Crystal	Symmetry	System	Functional	Remark	Top optical phonon [cm⁻¹]	experiment
Ga4TeSe2S	No. 160	-	LDA	without LO-TO splitting	318	-
MoAg	Pm-3m	-	PET-OMat-S (machine-learned potential)	without LO-TO splitting	166	-
ReTe2	-	2D slab, keeping the WTe2 lattice	PBEsol	without LO-TO splitting	193	-
HfSnO4	No. 123	-	LDA	without LO-TO splitting	671	-
CuPt-ordered In0.5Ga0.5As	No. 160	-	CHGNet 0.3.0 (machine-learned potential)	without LO-TO splitting	151	-
CuAgCl2	No. 123	-	PBE	without LO-TO splitting	205	-
ordered Sn0.5Ge0.25Si0.25	No. 6	-	SevenNet-0 (machine-learned potential)	without LO-TO splitting	401	-
B1 ZnO	-	ε = +2% along [110], all other strain components zero	SevenNet-l3i5+D3(BJ) (machine-learned potential)	without LO-TO splitting	224	ZnO (P63mc): highest zone-centre phonon 552 cm⁻¹ (the silent B1 mode, at 10 K, by inelastic neutron scattering, on a single crystal)